Formula	Symmetry	Case	lab value	Method	Remark	Result
NbOBrI	-	sheet	-	LAK	-	EA 4.7 eV
BiSbSTe2	R3m	-	-	DFT-LDA	doubtful: the gap is so narrow that the bands may be inverted	harmonic mean of the directional hole effective masses 0.073 mₑ
MoAg	P21/m	-	-	PET-OMat-S (machine-learned potential)	-	formation energy from the elements 0.4 eV atom⁻¹
SiO2	P6522	+1.5% uniaxial strain along [0001]	unstrained SiO2 (phase not stated): band gap = 9.0 eV (300 K)	HSE	-	computed bandgap 7.3 eV
SrCaTi2O6	I-42m	biaxially strained by -1.6% in the (001) plane	-	GGA-PBEsol	-	E_strain 6.245 meV per atom; mean in-plane stress (negative in compression) -5.333 GPa
CuSeO4	Cmcm	-	-	AM05	-	net magnetic moment μ 0.2 μB per atom
InAl3O6	R-3	-	-	r2SCAN+D3(BJ)	-	average high-frequency dielectric constant 3.254; long-wavelength index of refraction (isotropic average) 1.804; signed birefringence (nε − nω) -0.098
Sr2Hf7O16	R-3	-	-	MACE-MPA-0 (machine-learned potential)	-	mean atomic volume 13 Å^3/atom
LiNiZrO4	Pmc21	-	-	PBE+U	-	maximum local spin moment 1.300 μB
LiPdGa2	Fm-3m	at 5 GPa	-	rev-vdW-DF2	-	elastic stiffness c44 73.87 GPa; VRH Poisson's ratio 0.367
TiMoCoPt	F-43m	-	-	PET-OMat-S (machine-learned potential)	not the ground state; without LO-TO splitting	highest optical phonon frequency at Γ 230 cm-1
Al2Cu	P4/mmm	-	-	PET-OMat-S (machine-learned potential)	-	elastic stiffness c44 47.40 GPa
InGa4Sb5	R3m	-1.5% axial strain in the [0001] direction	-	PET-OMat-S (machine-learned potential)	-	mean atomic volume 31 Å^3/atom
NbWCN	P3m1	-	-	GGA-PBEsol	-	DOS within ~0.2 eV of EF 0.139 states/eV per atom
Mg2ZnO3	P-3m1	biaxially strained by -1% in the (11-20) plane	-	PBEsol+D3	-	harmonic mean of the directional hole effective masses 1.071 mₑ
WMoN2	Pmm2	-	-	revTPSS	-	DOS within ~0.2 eV of EF 0.520 states/eV per atom; mean Fermi speed 5.554 10⁵ m/s
LaLuTa2S8	Cm	-	-	PET-OMat-S (machine-learned potential)	-	formation energy from the elements -1.3 eV atom⁻¹
Fe3Rh3AsP2	Pm	+1.5% axial strain in the [010] direction	-	MACE-MPA-0 (machine-learned potential)	-	mean atomic volume 13 Å^3/atom
Si2N2O	Cmc21	-1.2% uniaxial strain along [100]	-	DFT-LDA	-	E_strain 1.532 meV per atom; uniaxial stress σ (positive in tension) -3.250 GPa
LiPd2Ga	Fm-3m	cell parameters taken from LiPd2Sn	-	GGA-PBEsol	-	minimum optical phonon frequency ω_min at the Γ point (imaginary modes negative) 91.98 cm-1
rock-salt AgF	Fm-3m	+2.4% uniaxial strain along [001], other dimensions held	unstrained AgF (Fm-3m): band gap = 2.8 eV (4.8 K)	GGA-PBEsol	-	computed bandgap 0.0 eV
Ba2LaNbO6	C2/m	biaxially strained by -2.4% in the (001) plane	unstrained Ba2LaNbO6 (C2/m): volume = 16.10 Å³/atom (diffraction)	GGA-PBE	-	mean atomic volume 16 Å^3/atom
DyCo3As2	C2/m	-	-	GGA-PBE	-	mean atomic volume 15 Å^3/atom
GeCS4	I-4	-	-	GGA-PBEsol	-	formation energy from the elements 0.1 eV atom⁻¹